MgAg2SnSe4 (I-42m), +1.5% biaxial strain in the (110) plane | DFT-HSE06 | cell volume per atom 28.0 Å³ per atom
Ca$_4$Hf$_3$O$_{10}$ (I4/mmm) | SevenNet-0 (machine-learned potential) | cell volume per atom 14.1 Å³ per atom
In$_2$BiP (P$\bar{4}$m2) | DFT-PBEsol | cell volume per atom 31.1 Å³ per atom
Ta3WAs4 (P-1) | DFT-PBEsol | cell volume per atom 17.0 Å³ per atom
Mg$_2$NiCd (Fm$\bar{3}$m) | DFT-HSE06 | cell volume per atom 17.1 Å³ per atom
Mg$_3$BN$_3$ (P4/mmm), +0.75% biaxial strain in the (100) plane | WC | cell volume per atom 11.0 Å³ per atom [expt.: unstrained Mg3BN3 (P63/mmc): volume = 12.46 Å³/atom (diffraction)]
Ca$_2$CoTeO$_6$ (P2$_1$/c), spins ferromagnetic | DFT-PBEsol | cell volume per atom 11.6 Å³ per atom
RhCu7 (P-6m2), at 2.5 GPa | GFN1-xTB (tight binding) | cell volume per atom 14.6 Å³ per atom
Ga$_3$B$_2$N$_4$Sb (Cm) | DFT-r2SCAN | cell volume per atom 14.4 Å³ per atom
Cu3Au-type PtNi$_3$ | DFT-r2SCAN | cell volume per atom 11.9 Å³ per atom
Ba2RuHgN (P4/mmm, tetragonal) | DFT-r2SCAN | cell volume per atom 25.8 Å³ per atom
Ba$_2$IrPtSe$_6$ (Fm$\bar{3}$m), at 2 GPa | DFT-PBEsol | cell volume per atom 24.3 Å³ per atom
Cd2Zn4S5Te (P3), -3% biaxial strain in the (0001) plane | Stillinger-Weber (force field) | cell volume per atom 22.0 Å³ per atom
Sr$_2$MgH$_6$ (P$\bar{3}$m1), +1% uniaxial strain along [11-20] | mBEEF | cell volume per atom 12.7 Å³ per atom
α-quartz GeO2 (P3121) | DFT-PBEsol | cell volume per atom 13.6 Å³ per atom [expt.: volume = 13.54 Å³/atom (298 K, diffraction)]
Pt$_5$Ni$_2$ (I4/mmm), +0.5% uniaxial strain along [110] | MACE-MPA-0 (machine-learned potential) | cell volume per atom 14.5 Å³ per atom